Compound, Space group, System, Theory, Result, measured
cadmium aluminate (CdAl2O4), #62, start: HSE06, G0W0 from HSE06 with spin-orbit coupling, calculated band gap 5.65 eV, -
Ni2In-type calcium fluoride, #194, -, r2SCAN meta-GGA, volume 12.0 Å³ per atom, "CaF2 (Fm-3m): volume = 13.50 Å³/atom (100 K, diffraction)"
potassium hexafluoroarsenate (KAsF6), #148, -, r2SCAN meta-GGA, density 3.43 g/cm³; energy above competing phases -243 meV/atom; cohesive energy 3.77 eV/atom, -
NiPd2Pt2, #139, -, r2SCAN meta-GGA, energy of formation -0.10 eV per atom, -